Calculated properties

Ge7Si in Amm2, P substituting for Si, 1 in 4 / DFT (PBE) / calculated electronic gap between occupied and empty levels: 0.000 eV
O$_{4}$SnTi in P312, no. 149 / B3LYP / calculated E$_{gap}$: 5.29 eV
TiCoSi in Pnma, (100) surface, 12.2 Å film / DFT (PBEsol) (remark: doubtful: it includes the strain energy of another functional's geometry) / surface energy σ: 2.90 J/m^2
RuIrSi4 in R-3m / DFT (PBEsol) / D(E) averaged from about 0.2 eV below to about 0.2 eV above E$_{F}$: 0.402 states/eV per atom
TiV3O8 in P2/m / PBE+U / D(E) averaged from about 0.4 eV below to about 0.4 eV above E$_{F}$: 0.032 states/eV per atom / spin polarisation in the vicinity of the Fermi level: 96.33 % / maximum site-projected spin moment: 1.049 Bohr magnetons
HfLa$_{4}$O$_{12}$Zr$_{2}$ in R$\bar{3}$, no. 148 / HSE06@PBE / calculated E$_{gap}$: 6.01 eV
AlCu in P63/mmc, Mn substituting for Cu, 1 in 18 / DFT (PBEsol) / spin polarisation in the vicinity of the Fermi level: -13.67 % / total spin magnetic moment of the cell: 1.76 Bohr magnetons / maximum site-projected spin moment: 2.054 Bohr magnetons
Al$_{2}$CuN$_{4}$Si in P$\bar{6}$m2, no. 187, Ag replacing Cu, substituted fraction x = 1/4 / DFT (PBE) / D(E) averaged from about 0.4 eV below to about 0.4 eV above E$_{F}$: 0.156 states/eV per atom
wolframite nickel tungsten oxide, (001) face, 4.9 Å thick layer / HSEsol (remark: not the ground state) / electron affinity χ: 4.76 eV
AsAuTe$_{2}$ in P3m1, no. 156, (11$\bar{2}$0) face, 4.7 Å thick layer / DFT (PBEsol) / ionisation energy: 4.89 eV
TaNb4N5 in P-6m2 / PET-OMAD-S (machine-learned potential) / arithmetic mean of the Voigt and Reuss shear moduli: 189.7 GPa / E$_{Hill}$: 470.0 GPa / elastic stiffness coefficient c$_{11}$: 524.5 GPa / elastic stiffness coefficient c$_{12}$: 175.1 GPa / elastic stiffness coefficient c$_{13}$: 157.8 GPa / elastic stiffness coefficient c$_{33}$: 685.6 GPa
CdHf$_{2}$ in I4/mmm, no. 139, (001) face, 13.7 Å thick layer / DFT (PBE) / surface energy σ: 2.54 J/m^2
C49-titanium disilicide, (001) face, 7.2 Å thick layer / DFT (PBE) / mean nearest-neighbour (NN) spacing: 2.470 Å / film thickness measured between the outermost atomic centers: 5.584 Å / shortest interatomic distance d$_{min}$: 2.380 Å
Au2P3 in C2/m / DFT (PBEsol) / volume: 18.5 Å^3/atom; vs measured: volume 18.77 Å³/atom (diffraction)
GeN$_{8}$Si$_{4}$Sn in Pm, no. 6 / r2SCAN meta-GGA / calculated E$_{gap}$: 3.30 eV
Hg$_{3}$MgTe$_{4}$ in P$\bar{4}$3m, no. 215 / DFT (PBEsol) / ρ: 6.896 g/cm³ / mean nearest-neighbour (NN) spacing: 2.801 Å / a: 6.492 Å / average distance between Mg and its 4 nearest neighbours: 2.791 Å / average distance between Hg and its 4 nearest neighbours: 2.818 Å
CrSi$_{4}$W in C2/m, no. 12, Mn replacing Cr, substituted fraction x = 1/6 / DFT-LDA / D(E) averaged from about 0.4 eV below to about 0.4 eV above E$_{F}$: 0.211 states/eV per atom / total spin magnetic moment of the cell: 0.002 Bohr magnetons / maximum site-projected spin moment: 0.001 Bohr magnetons
B$_{3}$CIr$_{6}$LuY in P$\bar{6}$m2, no. 187 / DFT (PBE) / enthalpy of formation: -0.47 eV/atom
F$_{4}$FeMg, thin (100)-oriented layer, thickness ≈ 10 Å, indexed as {110} in the underlying tetragonal cell / revPBE / maximum site-projected spin moment: 3.727 Bohr magnetons
sillimanite (Al$_{2}$O$_{5}$Si) / r2SCAN meta-GGA / a: 7.671 Å / length of lattice vector b: 5.768 Å / lattice constant c: 7.497 Å; vs measured: a = 7.673, b = 5.768, c = 7.484 Å (diffraction, on the paper's own axes)
AlIn$_{5}$N$_{6}$ in P31m, no. 157 / DFT (PBEsol) / calculated E$_{gap}$: 0.25 eV
GeSb$_{2}$Te$_{4}$ (GST-124) in R3m, no. 160, 2D form, layer count 1 / rVV10 / cleavage energy: 0.47 J/m^2
dhcp palladium, (0001) face, 15.8 Å thick layer / r2SCAN meta-GGA (remark: doubtful: it includes the strain energy of another functional's geometry) / surface energy σ: 1.43 J/m^2; vs measured: Pd (fcc, Fm-3m): mean surface energy 2.1 J/m²
PtTe in R$\bar{3}$m, no. 166 / DFT-LDA / calculated E$_{gap}$: 0.00 eV; vs measured: band gap 0 eV (a metal, no gap)